{"compound": "In2GaTe3", "space_group": "P-3m1, no. 164", "system": "biaxially strained by -2% in the (0001) plane", "method": "r²SCAN", "phonon-limited basal-plane resistivity at room temperature [μΩ-cm]": 29.11, "phonon-limited resistivity along the c axis at room temperature [μΩ-cm]": 27.81, "electron-phonon coupling parameter": 0.716, "electron mean free path at room temperature [nm]": 5.382}
{"compound": "AgPdSn", "space_group": "R-3m, no. 166", "method": "PBEsol", "V/N [Å³ per atom]": 20}
{"compound": "ZrSnO4", "space_group": "I-4m2", "method": "HSE06", "computed bandgap energy [eV]": 4.9}
{"compound": "LiAlI4", "space_group": "I-4, no. 82", "system": "biaxially strained by -0.5% in the (100) plane", "method": "Hartree-Fock+SOC", "lowest ω_opt(Γ) (< 0 if imaginary) [cm-1]": 23.57}
{"compound": "Rb2Na2TiTe4", "space_group": "C222, no. 21", "method": "PET-MAD-S 1.6 (machine-learned potential)", "ΔH_f [eV/atom]": -1.1}
{"compound": "ilmenite-type ZnSnO3", "method": "DD-r2SCANH", "computed E_g (direct) [eV]": 4.448, "experiment": "band gap 3.7 eV (powder, optical absorption)"}
{"compound": "BaEu4Ca", "space_group": "P4/mmm", "method": "PBEsol", "density of electronic states g(E) within roughly 0.2 eV on either side of the Fermi level [states/eV per atom]": 1.739, "degree of spin polarisation around E_F [%]": 39.94, "shear modulus (VRH average) [GPa]": 8.89, "isotropic Young's modulus in the Voigt–Reuss–Hill (VRH) scheme [GPa]": 22.15, "elastic tensor component C11 [GPa]": 29.37, "elastic tensor component C12 [GPa]": 0.09}
{"compound": "GaAlIn2PAs3", "space_group": "Pmm2, no. 25", "method": "HSE06", "density ρ [g cm⁻³]": 4.857, "average distance from each atom to its closest neighbor [Å]": 2.478, "a [Å]": 4.117, "lattice constant b [Å]": 8.260, "c lattice constant [Å]": 5.852, "mean bond length at the Al site for 4-fold coordination [Å]": 2.471}
{"compound": "Sr2NaLaIr", "space_group": "P4/mmm, no. 123", "method": "PBEsol", "compression modulus [GPa]": 31}
{"compound": "HfOSe", "space_group": "P4/nmm", "method": "r²SCAN", "remark": "without LO-TO splitting", "highest-frequency Γ mode without LO–TO splitting [cm-1]": 563}
{"compound": "KLaTe2", "space_group": "R-3m, no. 166", "method": "PET-MAD-S 1.6 (machine-learned potential)", "shear modulus (VRH average) [GPa]": 15.77, "isotropic Young's modulus in the Voigt–Reuss–Hill (VRH) scheme [GPa]": 39.01, "elastic tensor component C11 [GPa]": 49.80, "elastic tensor component C12 [GPa]": 13.39, "elastic tensor component C13 [GPa]": 15.43, "elastic tensor component C33 [GPa]": 36.16}
{"compound": "Mg2RuIn", "space_group": "P63/mmc", "method": "rSCAN", "computed bandgap energy [eV]": 0.0}
{"compound": "Au3Sn", "space_group": "Pmmn, no. 59", "method": "rev-vdW-DF2", "density of electronic states g(E) within roughly 0.2 eV on either side of the Fermi level [states/eV per atom]": 0.253}
{"compound": "WNbMoAl", "space_group": "P4mm, no. 99", "method": "r²SCAN", "V/N [Å³ per atom]": 16}
{"compound": "Ag3TaSe2Te2", "space_group": "Cmm2", "method": "MS2", "m_h* (harmonic average over directions) [m0]": 0.514}
{"compound": "ZrHf2B6", "space_group": "P6/mmm, no. 191", "method": "PBEsol", "lowest ω_opt(Γ) (< 0 if imaginary) [cm-1]": 180.7, "phonon-limited basal-plane resistivity at room temperature [μΩ-cm]": 4.537, "phonon-limited resistivity along the c axis at room temperature [μΩ-cm]": 5.600, "electron-phonon coupling parameter": 0.120, "electron mean free path at room temperature [nm]": 48.45}
{"compound": "Ti2WB6", "space_group": "R-3m, no. 166", "method": "HSE06", "lowest ω_opt(Γ) (< 0 if imaginary) [cm-1]": 210.8}
{"compound": "InAlN2", "space_group": "P3m1, no. 156", "system": "+1.5% [0001] uniaxial strain, lateral dimensions fixed", "method": "LAK", "computed bandgap energy [eV]": 1.5, "experiment": "Al0.5In0.5N (alloy, wurtzite, P63mc): optical gap 2.56 eV (film, sputtered on sapphire, degenerate n-type 10^20-10^21 cm-3, Burstein-Moss shifted)"}
{"compound": "ZrTi2Cu", "space_group": "P4/mmm, no. 123", "method": "vdW-DF-C09", "density of electronic states g(E) within roughly 0.2 eV on either side of the Fermi level [states/eV per atom]": 1.004, "Fermi velocity averaged over the Fermi surface [10⁵ m/s]": 2.182}
{"compound": "Sr2CaMgZn2N4", "space_group": "Amm2", "method": "HSE06", "density ρ [g cm⁻³]": 4.178, "average distance from each atom to its closest neighbor [Å]": 2.039, "a [Å]": 5.193, "lattice constant b [Å]": 5.206, "c lattice constant [Å]": 12.54, "mean bond length at the Ca site for 5-fold coordination [Å]": 2.575}
{"compound": "TaRu3In2", "space_group": "P4/mmm, no. 123", "method": "PBEsol", "density of electronic states g(E) within roughly 0.2 eV on either side of the Fermi level [states/eV per atom]": 0.436}
{"compound": "BaPdZn2", "space_group": "R-3m, no. 166", "system": "under biaxial strain of +3.6% in the (0001) plane, other dimensions fixed", "method": "optB88-vdW", "density of electronic states g(E) within roughly 0.2 eV on either side of the Fermi level [states/eV per atom]": 0.561, "Fermi velocity averaged over the Fermi surface [10⁵ m/s]": 5.263, "energy difference ΔE with respect to the unstrained lattice [meV atom⁻¹]": 27.22, "mean biaxial stress (tension positive) [GPa]": 4.741}
{"compound": "Al7P3Bi2Sb2", "space_group": "R3m, no. 160", "method": "r²SCAN", "density ρ [g cm⁻³]": 4.292, "average distance from each atom to its closest neighbor [Å]": 2.504, "a [Å]": 4.185, "c lattice constant [Å]": 72.19, "Al-site bond length averaged over the 4 nearest neighbours [Å]": 2.572}
{"compound": "Bi4SSeTe4", "space_group": "Cm, no. 8", "method": "rVV10", "average electron effective mass [m0]": 0.12}